First-principles data

[PBEsol] Sc₂InN₃ (Cmcm): volume per atom = 11.6 Å^3/atom
[PBEsol] NiAlP (F4̄3m): volume per atom = 13.3 Å^3/atom
[PBEsol] SrLaGa₂ (P2₁/m): volume per atom = 28.4 Å^3/atom
[PBEsol] Cd4SeTeS2 (Amm2): volume per atom = 27.9 Å^3/atom
[PBEsol] iron diantimonide (Pnnm): volume per atom = 19.3 Å^3/atom; vs observed: volume 20.32 Å³/atom (diffraction)
[PBEsol] Zr₃RhGa₅ (P6̄2m): volume per atom = 16.8 Å^3/atom
[MACE-MPA-0 (machine-learned potential)] CaPd2Sn (Pna21): volume per atom = 21.6 Å^3/atom
[r2SCAN] Sr₄Pb₄S₄TeSe₃ (R3m): volume per atom = 29.6 Å^3/atom
[SevenNet-0 (machine-learned potential)] SiCO₄ (P1): volume per atom = 12.3 Å^3/atom
[PET-OMAD-S (machine-learned potential)] Ir₄CuAuZn₆ (C2/m): volume per atom = 13.5 Å^3/atom
[PBEsol] Mn2Au3Al (P4mm): volume per atom = 15.7 Å^3/atom
[r2SCAN+rVV10] MgPb₂SnSe₄ (C2/m): volume per atom = 26.3 Å^3/atom
[PBEsol] TiMoGe (Pnma): volume per atom = 15.5 Å^3/atom
[r2SCAN+rVV10] ZrTi₃Co₄Ge₄ (Cm): volume per atom = 14.2 Å^3/atom
[r2SCAN+D3(BJ)] InGa₇ (I4/mmm): volume per atom = 18.6 Å^3/atom
[r2SCAN] Hf₈InGaC₄Te₂ (Imm2): volume per atom = 17.2 Å^3/atom
[PET-MAD-S 1.6 (machine-learned potential)] PtAu₄ (I4/m): volume per atom = 17.3 Å^3/atom
[PBEsol] Pb₇S₃Se₄ (C2/m): volume per atom = 27.2 Å^3/atom
[r2SCAN] TaRh3 (P63/mmc): volume per atom = 14.4 Å^3/atom; vs observed: TaRh3 (Pm-3m): volume 14.38 Å³/atom (diffraction)
[PBEsol] Ca2H3Cl (P-3m1): volume per atom = 13.5 Å^3/atom
[MACE-MPA-0 (machine-learned potential)] Hf₂WAl₃ (R3̄m): volume per atom = 17.4 Å^3/atom
[PBEsol] AcHO2 (P21/m): volume per atom = 14.5 Å^3/atom
[r2SCAN] V₂Pd₃Au₃ (Fmmm): volume per atom = 15.9 Å^3/atom
[PBEsol] TaTi₃Ru₂Rh₂Co₄Al₄ (Fmm2): volume per atom = 13.1 Å^3/atom